DFT results

## CdSbO₃ [#146]
r2SCAN results
V/N: 13.5 Å^3/atom

## Hf₃Sc₃Rh₄In₆ [#38]
PBEsol results
V/N: 19.2 Å^3/atom

## Cu3Au-type HfIr₃
AM05 results
V/N: 15.0 Å^3/atom
experiment: volume 15.23 Å³/atom (diffraction)

## In₂Au₂Sn [#11]
PBEsol results
V/N: 23.9 Å^3/atom

## Ag₇AuAl₂Sb [#8]
PBEsol results
V/N: 17.1 Å^3/atom

## Ba3SrN2FBr [Pm]
r2SCAN results
V/N: 24.9 Å^3/atom

## stannite Cu₂HgGeS₄ [#121]
optB88-vdW results
V/N: 20.5 Å^3/atom
experiment: volume 19.84 Å³/atom (diffraction)

## Hf2WGa3 [R-3m]
PBEsol results
V/N: 16.8 Å^3/atom